When monoclinic PbCrO₄ is calculated with HSEsol, the unit-cell parameter a is 6.735 Å, the b-axis length is 7.384 Å, the c is 8.674 Å and the beta is 126.91 degrees. Measurements on it find b = 7.406 Å (4.5 K, time-of-flight neutron powder diffraction, on the paper's own axes).
We ran r2SCAN on Heusler Pd₂TiIn and found that its unit-cell parameter a is 6.414 Å. Experimentally, it has a = 6.365 Å.
When chalcopyrite CuGaTe₂ is calculated with PBE, the unit-cell parameter a is 6.094 Å and the c is 12.169 Å. In experiments on CuGaTe2 (I-42d), a = 6.013, c = 11.92 Å (chalcopyrite).
We ran revTPSS on SrHI₃O₉ (space group P2₁/c) and found that its unit-cell parameter a is 7.073 Å, its b-axis length is 16.221 Å, its c is 7.390 Å and its beta is 93.25 degrees.
We ran MS2 on SrAl2O4 (space group P21) and found that its unit-cell parameter a is 5.162 Å, its b-axis length is 8.797 Å, its c is 8.437 Å and its beta is 93.51 degrees. Experimentally, SrAl2O4 (P21) has a = 8.447, b = 8.816, c = 5.163 Å (diffraction, on the paper's own axes).
We ran optB86b-vdW on Cs₃Bi₂I₆Cl₃ (space group P3̄m1) and found that its unit-cell parameter a is 8.226 Å and its c is 9.953 Å. In experiments on it, a = 8.244, c = 10.034 Å (trigonal layered <111> halide perovskite, 300 K, synchrotron powder XRD refinement).
When zinc-blende InAs (space group F-43m) is calculated with HSEsol, the unit-cell parameter a is 6.048 Å. As measured, it has a = 6.058 Å (sphalerite, 298 K).
We ran revPBE on Rb₃Ta₂AsS₁₁ (space group Cc) (remark: it relaxed far from the starting structure) and found that its unit-cell parameter a is 14.866 Å, its b-axis length is 14.706 Å, its c is 10.388 Å and its beta is 98.07 degrees.
When beta-GaS is calculated with LAK, the unit-cell parameter a is 3.658 Å and the c is 15.829 Å. Measurements on it find a = 3.59 Å.
When chalcopyrite MnGeP₂ is calculated with r2SCAN+D4, the unit-cell parameter a is 5.556 Å and the c is 10.532 Å.
When Na₂Ga₂GeS₆ (space group Fdd2) is calculated with r2SCAN, the unit-cell parameter a is 12.588 Å, the b-axis length is 22.667 Å and the c is 7.322 Å. Experimentally, it has a = 12.405, b = 22.73, c = 7.274 Å (293 K, diffraction, on the paper's own axes).
When EuPd₂Si₂ (space group I4/mmm) is calculated with BLYP, the unit-cell parameter a is 4.370 Å and the c is 10.019 Å. In the lab, it shows a = 4.242, c = 9.88 Å (295 K, synchrotron powder X-ray diffraction).
When RbY(TeO3)2 (space group Pnma) is calculated with r2SCAN+rVV10, the unit-cell parameter a is 13.610 Å, the b-axis length is 6.070 Å and the c is 8.387 Å. Experimentally, it has a = 13.728, b = 6.041, c = 8.632 Å (298 K, diffraction, on the paper's own axes).
We ran PBE on Cu3Au-type Pd₃Pb and found that its unit-cell parameter a is 4.111 Å. When it is measured, a = 4.02 Å (synthetic).
When Ti5Si3 (space group P63/mcm) is calculated with optB88-vdW, the unit-cell parameter a is 7.467 Å and the c is 5.125 Å. Experimentally, Ti5Si3 (P63/mcm) has a = 7.448, c = 5.114 Å (hexagonal).
When RbPb₂Br₅ (space group I4/mcm) is calculated with r2SCAN+D4, the unit-cell parameter a is 8.442 Å and the c is 14.715 Å. In experiments on it, a = 8.445, c = 14.593 Å (tetragonal (NH4)Pb2Br5 type, 300 K, synchrotron X-ray powder diffraction).
We ran B3LYP on CeB₆ (space group Pm3̄m) and found that its unit-cell parameter a is 4.149 Å. As measured, it has a = 4.14 Å (CaB6 type (D21)).
We ran PBEsol on TbB2 (space group P6/mmm) and found that its unit-cell parameter a is 3.274 Å. Measurements on TbB2 (P6/mmm) find a = 3.28, c = 3.86 Å (hexagonal).
We ran r2SCAN0 on KAg₁₁V₄O₁₆ (space group Pbca) and found that its unit-cell parameter a is 10.459 Å, its b-axis length is 16.674 Å and its c is 10.671 Å.
We ran HSE06 on antifluorite Na₂Se and found that its unit-cell parameter a is 6.806 Å. As measured, it has a = 6.81 Å (fluorite, X-ray diffraction).
When Ga₄SnSe₇ (space group Pc) is calculated with OFR2, the unit-cell parameter a is 7.570 Å, the b-axis length is 6.664 Å, the c is 13.013 Å and the beta is 106.87 degrees. Measurements on it find a = 7.577, b = 6.666, c = 13.023 Å (293 K, X-ray diffraction, on the paper's own axes).
When β-NaFeO2-type ZnGeN₂ is calculated with LAK, the unit-cell parameter a is 5.519 Å, the b-axis length is 6.514 Å and the c is 5.250 Å. In the lab, it shows a = 5.467, b = 6.446, c = 5.191 Å (powder XRD, on the paper's own axes).
We ran r2SCANh on CoSb3 (space group Im-3) and found that its unit-cell parameter a is 9.023 Å. In experiments on it, a = 9.039 Å.
When HfAu (space group P4/nmm) is calculated with r2SCAN+rVV10, the unit-cell parameter a is 3.475 Å and the c is 6.303 Å. Experiment gives it a = 3.46 Å (TiCu type (B11)).
When chalcopyrite ZnGeAs₂ is calculated with HSE06, the unit-cell parameter a is 5.698 Å and the c is 11.234 Å. Experimentally, it has a = 5.672, c = 11.153 Å (chalcopyrite, 298 K).
We ran LDA on EuSe₂ (space group I4/mcm) and found that its unit-cell parameter a is 6.177 Å and its c is 7.392 Å. Experiment gives it a = 6.396, c = 7.859 Å (tetragonal, single crystal, 273 K, single-crystal X-ray diffraction).
We ran r2SCANh on CrF₂ (space group P2₁/c) and found that its unit-cell parameter a is 3.566 Å, its b-axis length is 4.668 Å, its c is 5.512 Å and its beta is 122.07 degrees. Experimentally, it has a = 3.505 Å (diffraction cell quoted from ICSD 31827, on the paper's own axes).
When orthorhombic Ca₂Ge is calculated with revPBE, the unit-cell parameter a is 7.777 Å, the b-axis length is 4.900 Å and the c is 9.175 Å. When it is measured, a = 7.734, b = 4.834, c = 9.069 Å (diffraction, on the paper's own axes).
When Cr₂SiO₄ (space group Fddd) is calculated with SCAN, the unit-cell parameter a is 5.684 Å, the b-axis length is 9.646 Å and the c is 11.079 Å. Measurements on it find a = 5.7, b = 9.585, c = 11.165 Å (diffraction, on the paper's own axes).
When ReB₄ (space group P6₃/mmc) is calculated with LDA, the unit-cell parameter a is 2.896 Å and the c is 10.720 Å. When ReB4 (P63/mmc) is measured, a = 2.93, c = 10.815 Å (hexagonal, puckered boron layers linked by B2 dumbbells, 300 K, synchrotron powder XRD).
When Co₃O₄ (space group Fd3̄m) is calculated with r2SCANh, the unit-cell parameter a is 8.040 Å. In experiments on it, a = 8.11 Å (spinel).
When pyrite-type OsTe₂ is calculated with SCAN, the unit-cell parameter a is 6.385 Å. When it is measured, a = 6.382 Å (pyrite type).